1. MoTa3Se8 [Imm2], +1% uniaxial strain along [100], other dimensions held: rev-vdW-DF2 density of states within about 0.4 eV of the Fermi energy 0.616 states/eV per atom, strain-induced change in total energy 0.919 meV per atom, uniaxial stress σ (positive in tension) 1.518 GPa
2. Al3B5P5As3 [P3m1]: DFT (r2SCAN) density of states within about 0.4 eV of the Fermi energy 0.077 states/eV per atom
3. Ti2WZr2C5 [R-3m]: hybrid DFT (HSE06) density of states within about 0.4 eV of the Fermi energy 0.172 states/eV per atom
4. Zr5Se8 [R-3m]: DFT (PBEsol) density of states within about 0.4 eV of the Fermi energy 0.412 states/eV per atom
5. Ni2MgO4 [I4_1/a], no spin: DFT (PBEsol) density of states within about 0.4 eV of the Fermi energy 0.962 states/eV per atom, total energy relative to the FM-initialised calculation 135.3 meV per Ni atom
6. Sn2Pt5Ag5 [Pmmm]: DFT (LDA) density of states within about 0.4 eV of the Fermi energy 0.463 states/eV per atom
7. C42H24N16S2 [P-1]: r2SCAN+rVV10 density of states within about 0.4 eV of the Fermi energy 0.064 states/eV per atom
8. IrO2 [Pa-3], at 5 GPa: MS-PBEl density of states within about 0.4 eV of the Fermi energy 0.613 states/eV per atom
9. Ta3Ge [I-4], +3% biaxial strain in the (001) plane: DFT (r2SCAN) density of states within about 0.4 eV of the Fermi energy 0.615 states/eV per atom, strain-induced change in total energy 36.32 meV per atom, half-trace of the in-plane stress tensor (compression negative) 10.87 GPa
10. Mo3TiSe5Te3 [Cm]: rev-vdW-DF2 density of states within about 0.4 eV of the Fermi energy 0.392 states/eV per atom
11. In3Cu2Ag4Au3 [P3m1]: DFT (PBEsol) density of states within about 0.4 eV of the Fermi energy 0.251 states/eV per atom
12. Ruddlesden–Popper Ru2Sr3O7 [I4/mmm]: hybrid DFT (HSE06) density of states within about 0.4 eV of the Fermi energy 0.179 states/eV per atom, spin polarization around the Fermi energy -95.89 %, largest local magnetic moment (spin contribution) 1.261 μB
13. MnSnSb2O8 [Cmmm]: optB88-vdW (remark: not the ground state) density of states within about 0.4 eV of the Fermi energy 0.170 states/eV per atom, spin polarization around the Fermi energy 80.17 %, largest local magnetic moment (spin contribution) 4.285 μB
14. Ru6Nb2Ta3Ti [P4mm]: DFT (r2SCAN) density of states within about 0.4 eV of the Fermi energy 0.762 states/eV per atom, arithmetic mean of the Voigt and Reuss shear moduli 90.05 GPa, Hill Young's modulus E_H 240.6 GPa, stiffness matrix element C11 407.3 GPa, stiffness matrix element C12 142.2 GPa, stiffness matrix element C13 187.9 GPa
15. Au2U [Cmmm]: DFT (LDA) density of states within about 0.4 eV of the Fermi energy 1.679 states/eV per atom, largest local magnetic moment (spin contribution) 2.014 μB [measured: Au2U (P6/mmm): ordered moment 1 μB (for U, 2 K, magnetometry and neutron diffraction)]
16. Mg5ZrTa3 [C2/c]: MS-B86bl density of states within about 0.4 eV of the Fermi energy 0.587 states/eV per atom